First-principles data

compound  symmetry  case  functional  average volume per atom [Å3/atom]  experiment
Ge8S2Se5Te  Pm  +2% uniaxial strain along [100]  rev-vdW-DF2  23.8  -
monoclinic InGaO3  -  -1.6% equibiaxial strain in (001)  PET-OMAD-S (machine-learned potential)  12.1  unstrained InGaO3 (P63/mmc): volume = 11.42 Å³/atom (diffraction)
O4 Sc1 Ta1  Pc  -  r2SCAN meta-GGA  10.9  -
Hf1 O6 Sr2 Zr1  P4mm  -  SevenNet-l3i5 (machine-learned potential)  14.6  -
alpha-Ga2O3  -  +1% strain applied along the [0001] axis  PET-OMAD-S (machine-learned potential)  9.8  unstrained Ga2O3 (C2/m): volume = 10.44 Å³/atom (273 K, diffraction)
monoclinic In2Ge2O7  -  pressurized to 5 GPa  PET-MAD-S 1.6 (machine-learned potential)  12.5  In2Ge2O7 (C2/m) at ambient pressure: volume = 12.54 Å³/atom (diffraction)
BaFe2P2  I4/mmm  -2% biaxial strain in the (100) plane  DFT (PBEsol)  16.9  unstrained BaFe2P2 (I4/mmm): volume = 18.35 Å³/atom (diffraction)
GeSi5C5Sn  Cm  -  MACE-MPA-0 (machine-learned potential)  13.0  -
Mg2GeO4  P-3m1  -0.5% biaxial strain in the (0001) plane  MACE-MPA-0 (machine-learned potential)  11.3  unstrained Mg2GeO4 (Fd-3m): volume = 10.01 Å³/atom (diffraction)
bct In  -  +1.5% equibiaxial strain in (001)  DFT (PBE)  27.8  unstrained In (I4/mmm): volume = 25.49 Å³/atom (diffraction)
Cd1 I8 Na6  Fm-3m  -  r2SCAN+D3(BJ)  34.1  -
Cd3 Hg3 S1 Se5  P3m1  -  DFT (PBE)  29.6  -
Ge3 N8 Si3  C2  +3% equibiaxial strain in (001)  MACE-MPA-0 (machine-learned potential)  11.2  -
In2 N1 P1  P3m1  pressurized to 2 GPa  AM05  20.2  -
Mo1 S2 Te2 W1  P-6m2  -  rev-vdW-DF2  21.5  -
Al2 C1 N1 Ti4  P-3m1  -  DFT (PBEsol)  13.3  -